DFT results

DFT-PBEsol run on ordered In0.2Ga0.8P [Imm2, orthorhombic] finished: volume = 21.1 Å³ per atom
DFT-HSE06 run on KRb3Cl4F4 [Amm2] finished: ρ = 2.832 g/cc, mean NN distance = 2.421 Å, cell parameter a = 5.621 Å, lattice parameter b = 5.620 Å, lattice parameter c = 19.06 Å, average distance from Rb to its 5 nearest neighbors = 2.816 Å
rVV10 run on MoBr6 [R-3] finished: volume = 28.8 Å³ per atom
DFT-HSE06 run on MgZnCdSe2Te [Cm, monoclinic] finished: ΔE_f = -0.87 eV per atom
r2SCAN+rVV10 run on PbP2Te4 [R-3m] (remark: without LO-TO splitting) finished: ω_max(Γ) = 275 cm-1
DFT-PBEsol run on HfTaZnGa [I-4m2, tetragonal] finished: volume = 16.5 Å³ per atom
DFT-PBEsol run on Rb2CaCd2Te4 [C2/m, monoclinic] finished: directionally averaged hole effective mass (harmonic mean) = 0.442 m_e, G_H = 11.68 GPa, VRH Young's modulus = 29.41 GPa, Hill-averaged Poisson ratio = 0.259, longitudinal wave speed c_L in a polycrystal = 2.685 km s⁻¹
DFT-r2SCAN run on Ba3SrSi2S8 [C2, monoclinic] (remark: without LO-TO splitting) finished: ω_max(Γ) = 529 cm-1
DFT-PBEsol run on HfRh [Pmma, orthorhombic] finished: ΔE_f = -0.82 eV per atom [experiment: HfRh (Pm-3m): formation enthalpy = -191.6 kJ/mol (experimental value quoted from Topor and Kleppa)]
DFT-PBEsol run on Ca2Pd3 [Immm, orthorhombic] finished: incompressibility = 82 GPa
DFT-r2SCAN run on Ti5Ir [Cmmm, orthorhombic] finished: lowest zone-centre optic mode frequency (negative when imaginary) = -131.6 cm-1
DFT-HSE06 run on ZrVN2 [P-6, hexagonal] finished: electronic DOS in a window of about ±0.4 eV centered on the Fermi energy = 0.325 states/eV per atom